DFT-r2SCAN run on antifluorite Mg2Sn in Fm-3m, at 2 GPa finished: mean atomic volume = 24.7 Å³/atom [experimental value: Mg2Sn (Fm-3m) at ambient pressure: volume 25.73 Å³/atom (diffraction)]
DFT-PBEsol run on hawleyite (CdS), -2.25% biaxial strain in the (111) plane finished: mean atomic volume = 24.2 Å³/atom [experimental value: unstrained CdS (F-43m): volume 24.81 Å³/atom (diffraction)]
DFT (LDA) run on hexagonal LiI in P63mc finished: Voigt–Reuss–Hill shear modulus = 4.92 GPa, E_Hill = 13.58 GPa, energy relative to the rock-salt phase = 21.25 meV per atom, isotropic Poisson ratio (VRH) = 0.380, longitudinal sound speed in the polycrystalline material = 2.614 km/s [experimental value: LiI (Fm-3m): longitudinal speed of sound 2.85 km/s (298 K); LiI (NaCl structure, Fm-3m): shear modulus 10.89 GPa (polycrystal, 298 K, Voigt-Reuss-Hill average of single-crystal constants, from single-crystal elastic constants), Young's modulus 27.45 GPa (polycrystal, 298 K, Voigt-Reuss-Hill average of single-crystal constants, from single-crystal elastic constants), Poisson's ratio 0.262 (polycrystal, 298 K, Voigt-Reuss-Hill average of single-crystal constants, from single-crystal elastic constants)]
DFT-r2SCAN run on rhombohedral TaVC2 in R3m finished: ρ(300 K) = 27.1 μΩ·cm